Calculated properties

Q: What does r²SCAN give for TiPd₄Zn₂In in P4/mmm?
A: The color coordinate L* is 79, the color coordinate a* is -3, the CIELAB b* is 5 and the C* value in CIELAB color space is 6.

Q: What does r²SCAN+rVV10 give for C₈H₁₀K₂O₁₀ in P2₁/c?
A: The average Bader charge of K is 0.89 e, the average Bader charge of H is 0.41 e, the average Bader charge of C is 0.85 e and the average Bader charge of O is -1.27 e.

Task: estimate the r²SCAN result for LaGa₂ in I4₁/amd.
Answer: formation energy per atom -0.80 eV per atom
In experiments on LaGa2 (P6/mmm), the formation enthalpy is -208 kJ/mol (give or take 0.025, by direct synthesis calorimetry).

Task: estimate the r²SCAN result for YPdPb in P-62m.
Answer: hyperbolic window width 0.07 eV and absorptive part ε2 of the interband dielectric function averaged from 800 to 2500 nm 30

Task: estimate the r²SCAN result for Nd₂TeO₆ in P2₁2₁2₁.
Answer: compression modulus 129 GPa

Q: What does r²SCAN give for CuCrHfS₄ in P2?
A: The electron mass 16° off the c-axis is 1.0 mₑ, the electron effective mass along [010] is 1.1 mₑ and the effective electron mass at 16° to the a* axis is 1.9 mₑ.

Task: estimate the r²SCAN result for Y₆Al₂Sn in Immm.
Answer: largest local spin moment inside an integration sphere 0.19 Bohr magnetons

Q: What does r²SCAN give for ScIrPdZn in F-43m?
A: The volume-normalized absorption cross section of a small nanosphere in water (400–700 nm) is 22 μm²/μm³ and the volume-normalized absorption cross section of a small nanosphere in water (700–1350 nm) is 4.2 μm²/μm³.

Task: estimate the HSE06 result for Li₁₀N₃At in P-6m2.
Answer: theoretical minimum direct band gap 2.61 eV, theoretical SOC-corrected band gap 2.36 eV and theoretical smallest direct gap including spin–orbit coupling (SOC) 2.42 eV

Task: estimate the r²SCAN + spin-orbit coupling result for Fe₃Ni in P4/mmm.
Answer: mL(Ni) with spins along the c direction 0.040 Bohr magnetons and Ni orbital magnetic moment (spin quantization axis along a) 0.042 Bohr magnetons

Task: estimate the r²SCAN+U result for Sr₂LaCoMnO₇ in Cm.
Answer: abs(CQ) for Co 121 MHz and highest ν_NQR(Co) 25.8 MHz

Q: What does r²SCAN+rVV10 give for MoS₂ in P6₃/mmc?
A: The conduction-band effective mass is 0.72 mₑ.
Experiment gives MoS2 (P63/mmc) an electron mass of 0.85 m_e (approximate, electron-doped surface layer, density of order 1e13 cm-2, ARPES).

Q: What does r²SCAN give for Ti₄RhGa₃ in P4/mmm?
A: The worst-axis ρ0λ is 15.7 ×10⁻¹⁶ Ω m² and the transport spin polarization is 8 %.

Q: What does HSE06 give for RbMnThS₄ in P-1?
A: The theoretical band-gap energy is 1.17 eV.

Q: What does r²SCAN give for Pd₇SnSb₂ in I4/mmm?
A: The 5s-projected electron count per Sb site in the occupied bands is 1.6, the mean energy of the filled antimony 5s states measured from the Fermi level is -10.35 eV, the 5p-projected electron count per Sb site in the occupied bands is 3.3 and the mean energy of the filled antimony 5p states measured from the Fermi level is -4.23 eV.

Q: What does r²SCAN give for Y2CuZn7 in P-4m2?
A: The atomic volume is 17.4 Å³ per atom.